Simulation summary

alpha-AgGaO2 by DFT (r2SCAN) → bulk modulus 160 GPa; vs measured: bulk modulus = 172 GPa (delafossite, powder, high-pressure X-ray diffraction)
CoMn6Ru (space group Cmmm) by DFT (r2SCAN) → bulk modulus 118 GPa
AsCV2 MAX phase by DFT (r2SCAN) → bulk modulus 215 GPa
La3SiSn (space group Cmmm) by r2SCAN+rVV10 → bulk modulus 55 GPa
Gd6NiTe2 (space group P-62m) by DFT (PBEsol) → bulk modulus 59 GPa
NaBeAsO4 (space group I-4) by r2SCAN+rVV10 → bulk modulus 67 GPa
NbTi8 (space group I4/mmm) by DFT (r2SCAN) → bulk modulus 118 GPa
Cs2GeLi2O4 (space group P-1) by DFT (r2SCAN) → bulk modulus 40 GPa